We ran LDA on α′-Ga₂S₃ (space group Cc, No. 9) (under 4 GPa pressure) and found that its volume is 19.0 Å3/atom. Experiment gives Ga2S3 (Cc) at ambient pressure a volume of 21.34 Å³/atom (294 K, diffraction).
We ran r2SCAN on Nb₃WO₈ (niobium tungsten oxide) (space group Pm-3m, No. 221) (uniaxial strain ε = +1.6% along [111]) and found that its volume is 10.2 Å3/atom.
When W₄S₅Se₃ (space group P3m1, No. 156) is calculated with rVV10, the volume is 19.6 Å3/atom.
We ran r2SCAN on the Co-Cu-In compound CoCu₂In₂ (space group P3m1, No. 156) (under 4 GPa pressure) (remark: doubtful) and found that its volume is 15.8 Å3/atom.
We ran PBEsol on CsK3Au2Sb2 (space group Pm) and found that its volume is 34.8 Å3/atom.
We ran r2SCAN on GaAl2PAs2 (space group I-4m2) (-1% uniaxial strain along [001]) and found that its volume is 21.9 Å3/atom.
When 3R-Lu₂CCl₂ (under 1.5 GPa pressure) is calculated with SevenNet-l3i5+D3(BJ) (machine-learned potential), the volume is 19.5 Å3/atom.
When Cu₂POF₅ (space group Imm2, No. 44) is calculated with SevenNet-0 (machine-learned potential), the volume is 15.1 Å3/atom.
We ran r2SCAN on In₂AlGaB₂P₆ (space group P1, No. 1) and found that its volume is 18.6 Å3/atom.
When VNi₂Si₃ (vanadium nickel silicide) (space group P-4m2, No. 115) is calculated with r²SCAN+rVV10, the volume is 13.1 Å3/atom.
We ran r2SCAN on LiInS2 (space group I41/amd) and found that its volume is 18.9 Å3/atom. As measured, LiInS2 (Pna21) has a volume of 22.43 Å³/atom (diffraction).
When ZrSnS₂Se₂ (space group P-3m1, No. 164) is calculated with BEEF-vdW, the volume is 26.7 Å3/atom.
We ran PBEsol on monoclinic Ba₂BiTaO₆ (+2% equibiaxial strain in (100)) and found that its volume is 15.9 Å3/atom.
We ran r2SCAN on Sr₂BiBr (strontium bismuth bromide) (space group R-3m, No. 166) and found that its volume is 38.0 Å3/atom.
When Rb2GeCl5Br (space group I4mm) is calculated with HSE06, the volume is 29.9 Å3/atom.
When the Sc-Mo compound ScMo₅ (space group Cmmm, No. 65) is calculated with r2SCAN, the volume is 16.2 Å3/atom.